First-principles data

VNb5 (C2/m) / DFT-PBEsol / V/N: 17 Å^3/atom
MgSr2H6 (P-3m1) / DFT-PBEsol / V/N: 12 Å^3/atom
magnesium telluride (Cmc2_1) / LAK / V/N: 35 Å^3/atom [lab value: MgTe (P63mc): volume = 32.42 Å³/atom (diffraction)]
Ti2Co3IrPt2 (C2/m) / DFT-PBEsol / V/N: 13 Å^3/atom
Rb2TiBr4I2 (C2/m) / DFT-HSE06 / V/N: 37 Å^3/atom
HfTiN (P3m1) / PET-OMat-S (machine-learned potential) / V/N: 14 Å^3/atom
calcium indate (Cmcm) / SevenNet-0 (machine-learned potential) / V/N: 13 Å^3/atom
ScIn2AlN4 (Pm) / rSCAN / V/N: 14 Å^3/atom
Ta4TiPt3 (Cmmm) / MACE-MPA-0 (machine-learned potential) (remark: doubtful: it relaxed to a cell whose proportions differ from the given one's by over 8%) / V/N: 17 Å^3/atom
TiZrSe4 (C2/m) / rev-vdW-DF2 / V/N: 24 Å^3/atom [lab value: TiZrSe4 (P2/m): volume = 23.13 Å³/atom (diffraction)]
IrKCs2F6 (Fm-3m) / DFT-PBEsol / V/N: 19 Å^3/atom
Sc3Se (I-4) / MACE-MPA-0 (machine-learned potential) / V/N: 21 Å^3/atom
Al8GaInAs8Sb2 (C2) / DFT-PBEsol / V/N: 25 Å^3/atom
ZnHgMgS3 (Imm2) / DFT-r2SCAN / V/N: 23 Å^3/atom
Ag4PtCu3 (C2/m) / EAM (force field) / V/N: 15 Å^3/atom
Li3SbNi2O6 (C2/m) / r²SCAN+rVV10 / V/N: 9 Å^3/atom [lab value: volume = 9.40 Å³/atom (298 K, diffraction)]
Y2Ni3InGe4 (P-4m2) / DFT-r2SCAN / V/N: 17 Å^3/atom
HgAg2GeTe2S2 (C2) / DFT-r2SCAN / V/N: 27 Å^3/atom
CeCsS2 (R-3m) / DFT-PBEsol / V/N: 30 Å^3/atom
BaSeS (Cmcm) / PET-OMat-S+D3(BJ) (machine-learned potential) / V/N: 30 Å^3/atom
Ag4Cu (P4/nmm) / EAM (force field) / V/N: 16 Å^3/atom
In5P3As2 (C2) / DFT-r2SCAN / V/N: 27 Å^3/atom
Hg7MgS2Te6 (Pm) / DFT-PBEsol / V/N: 32 Å^3/atom
Cu2La2Mg (P4/mbm) / SevenNet-0 (machine-learned potential) / V/N: 24 Å^3/atom [lab value: volume = 24.86 Å³/atom (diffraction)]
Ga3Tl2Mg3 (C2/m) / DFT-PBEsol / V/N: 21 Å^3/atom
InBa2Se4 (P2_1/m) / DFT-PBEsol / V/N: 31 Å^3/atom
Pb4Ru2CaSrO12 (P-1) / DFT-PBEsol / V/N: 14 Å^3/atom
HgZr (P4/mmm) / mBEEF / V/N: 21 Å^3/atom [lab value: volume = 20.65 Å³/atom (diffraction)]
SRO (P6_3/mmc) / DFT-PBEsol (remark: doubtful) / V/N: 12 Å^3/atom [lab value: SrRuO3 (Pnma): volume = 12.08 Å³/atom (diffraction)]
AlLa5Mg4 (P4/mmm) / DFT-PBEsol / V/N: 29 Å^3/atom
ruthenium (Fm-3m) / SevenNet-l3i5 (machine-learned potential) / V/N: 14 Å^3/atom [lab value: Ru (P63/mmc): volume = 13.55 Å³/atom (diffraction)]
CuAgF6 (R-3) / SevenNet-0 (machine-learned potential) / V/N: 15 Å^3/atom